{"formula": "FeCo6", "sg": "C2/m", "xc": "r2SCAN meta-GGA", "volume [Å³/atom]": 11}
{"formula": "Pb16CrZr15O48", "sg": "P1", "xc": "r2SCAN meta-GGA", "volume [Å³/atom]": 14}
{"formula": "arsenolite (arsenic trioxide)", "measured": "volume 16.98 Å³/atom (diffraction)", "xc": "r2SCAN meta-GGA", "volume [Å³/atom]": 18}
{"formula": "CuAuInAlTe4", "sg": "I-4", "xc": "HSE06+D3", "volume [Å³/atom]": 29}
{"formula": "beta-cobalt", "case": "NM calculation", "measured": "Co (Fm-3m): volume 11.13 Å³/atom (291 K, diffraction)", "xc": "r2SCAN meta-GGA", "volume [Å³/atom]": 10}
{"formula": "Be2Si2As3P", "sg": "C2", "xc": "r2SCAN+rVV10", "volume [Å³/atom]": 18}
{"formula": "antifluorite rubidium oxide", "measured": "volume 25.52 Å³/atom (diffraction)", "xc": "r2SCAN meta-GGA", "volume [Å³/atom]": 26}
{"formula": "YRuRh3Ge6", "sg": "Cmm2", "case": "NM calculation", "xc": "r2SCAN meta-GGA", "volume [Å³/atom]": 17}
{"formula": "TbPt4Ag", "sg": "Cmmm", "xc": "r2SCAN meta-GGA", "volume [Å³/atom]": 19}
{"formula": "titanium pyroarsenate", "sg": "C2/c", "measured": "volume 12.46 Å³/atom (298 K, diffraction)", "xc": "HSE06 hybrid DFT", "volume [Å³/atom]": 13}
{"formula": "WCo17Si6B3", "sg": "Amm2", "case": "no spin", "xc": "r2SCAN meta-GGA", "volume [Å³/atom]": 10}
{"formula": "La2SnO", "sg": "Cmcm", "xc": "r2SCAN+rVV10", "volume [Å³/atom]": 27}